C8H16 (P21/c): theory against experiment

### Volume
| source | value | notes |
|---|---|---|
| r2SCAN+rVV10 | 7.3 Å³/atom | calculated |
| expt. | 7.93 Å³/atom | 150 K, diffraction |